Computed values

Si2CGe (P-4m2, #115) (-1% uniaxial strain along [100]) was studied in DFT (PBE), where its DOS within ~0.2 eV of E_F equals 0.186 states/eV per atom and its σ_uniaxial (tensile > 0) equals 0.777 GPa. Within revPBE, 1:2 ordered perovskite barium magnesium niobate is found to have an enthalpy of formation of -2.77 eV/atom. AlB3N4 (Pm, #6) (-1% uniaxial strain along [100]) was studied in HSE06@PBE, where its computed direct gap E_g,dir equals 4.976 eV. ReNiBi (F-43m, #216) was studied in DFT (PBEsol) (remark: doubtful), where its highest spin moment of any atom equals 1.966 μ_B. Mg2ZrVS6 (R3, #146) was studied in PET-OMat-S (machine-learned potential) (remark: without LO-TO splitting), where its highest-frequency Γ mode without LO–TO splitting equals 346 1/cm. In3GaSe2S2 (R3m, #160) (-1.5% biaxial strain in the (0001) plane) was studied in PET-OMat-S+D3(BJ) (machine-learned potential), where its average volume per atom equals 26.0 A^3/atom. Within GFN1-xTB (tight binding), R8 Si (R-3) is found to have a bulk modulus K of 72 GPa. Experiment gives it a bulk modulus of 108 GPa (Si-XII (r8), pressure derivative fixed at 5, compression). alpha-mercuric iodide (P4_2/nmc, #137) (-1.2% biaxial strain in the (001) plane) was studied in PBE+D3(BJ), where its average volume per atom equals 39.7 A^3/atom. Measurements on unstrained HgI2 (P42/nmc) find a volume of 39.46 Å³/atom (diffraction). Within PBE+D3(BJ), ordered BiTe0.5Se0.5 (P3m1, #156) (+1.5% biaxial strain in the (0001) plane) is found to have a strain component in the direction normal to (0001) of -1.703 %. SnGe3 (Cmcm) was studied in PET-OMat-S (machine-learned potential), where its average volume per atom equals 27.0 A^3/atom. Within PBE+D3(BJ), YAlO3 (P3m1) is found to have a bulk modulus K of 95 GPa. In experiments on YAlO3 (Pnma), the bulk modulus is 192 GPa. Within r2SCAN meta-GGA, KBiHf2O6 (Pmm2, #25) (+1.5% uniaxial strain along [010]) (remark: doubtful) is found to have an average electron effective mass of 1.19 m_e. Within SevenNet-0 (machine-learned potential), LaScO3 (P2/m) is found to have a bulk modulus K of 105 GPa. ordered In0.75Ga0.25Te (I-42m, #121) was studied in DFT (PBEsol), where its wavenumber of the lowest-lying optical phonon at the Brillouin zone centre (negative if imaginary) equals -33.56 1/cm. Within SevenNet-l3i5 (machine-learned potential), ScPb2SbO6 (Fm-3m, #225) is found to have an average volume per atom of 13.7 A^3/atom. Within DFT (PBEsol), TaPtSe4 (P2/m, #10) (on the lattice of TiPtSe4) is found to have a computed band gap of 0.00 eV. AuInFe4Se8 (F-43m) was studied in DFT (PBEsol), where its average volume per atom equals 19.2 A^3/atom. Within DFT (PBE), a 2D form of HfSTe (+2% biaxial strain in its plane) is found to have an ionization energy of 4.76 eV. niobium oxytrichloride (P4_2/mnm, #136) (-3.6% biaxial strain in the (001) plane, other dimensions held) was studied in r2SCAN+D3(BJ), where its strain energy equals 8.693 meV atom⁻¹ and its mean biaxial stress (tension positive) equals -1.715 GPa. Cs2CdSe2O6 (R-3m, #166) was studied in r2SCAN meta-GGA, where its average volume per atom equals 18.8 A^3/atom. In the lab, Cs2CdSe2O6 (R-3m) shows a volume of 18.52 Å³/atom (298 K, diffraction). Cs4GaVAs4 (I222) was studied in DFT (PBEsol), where its total magnetic moment per atom equals 0.01 μB/atom. Within DFT (PBEsol), Na2Zn2CSe (P4mm, #99) (+2.4% uniaxial strain along [001], other dimensions held) is found to have a hole effective mass m_h* harmonically averaged over directions of 0.779 m_e, a strain energy of 0.483 meV atom⁻¹ and a σ_uniaxial (tensile > 0) of 0.792 GPa. rock-salt lithium bromide (Fm-3m, #225) (at 1 GPa) was studied in PBE+D3(BJ) (remark: doubtful), where its hole effective mass m_h* harmonically averaged over directions equals 0.973 m_e. Sc5InN6 (P2/m, #10) (+2% uniaxial strain along [010], other dimensions held) was studied in MACE-MPA-0 (machine-learned potential), where its strain energy equals 5.643 meV atom⁻¹ and its σ_uniaxial (tensile > 0) equals 7.580 GPa.